Simulation summary

With HSE06@PBE, we obtain for molybdenum trioxide-II in P2_1/m, No. 11 (uniaxially strained by +1% along [010]) a computed smallest direct gap of 4.176 eV. Experimentally, MoO3 (orthorhombic alpha-MoO3, Pnma) has a smallest direct gap of 3.2 eV (nanostructure, diffuse reflectance spectroscopy).
Calculations on an atomically thin sheet of GeSb2Se4 (uniaxial strain of -2% in the sheet plane, transverse to the shortest primitive vector) with rev-vdW-DF2 (remark: doubtful: the gap is so narrow that the bands may be crossed or inverted) yield a computed smallest direct gap of 0.430 eV.
With DFT-r2SCAN, we obtain for an atomically thin sheet of ordered MoS1.5Se0.5 (remark: doubtful: the gap is so narrow that the bands may be crossed or inverted) a computed smallest direct gap of 0.122 eV.
Calculations on ordered Hf0.5Zr0.5Si0.5Ge0.5O4 in I-4m2, No. 119 (+3.6% (001) biaxial strain, out-of-plane dimension fixed) with DFT-PBE yield a computed smallest direct gap of 4.294 eV.
With HSE06@PBE, we obtain for Be3ZnO3Se in Pm, No. 6 (uniaxially strained by +0.75% along [100]) a computed smallest direct gap of 1.253 eV.
Calculations on H4CaMgO4 in C2/m, No. 12 with PBE+D3(BJ) yield a computed smallest direct gap of 4.135 eV.
With DFT-PBEsol, we obtain for GeSi3 in Pmn21 (+1.5% biaxial strain in the (001) plane, other dimensions held) a computed smallest direct gap of 0.435 eV.
With rev-vdW-DF2, we obtain for CdHg2Te3 in C2, No. 5 a computed smallest direct gap of 0.579 eV.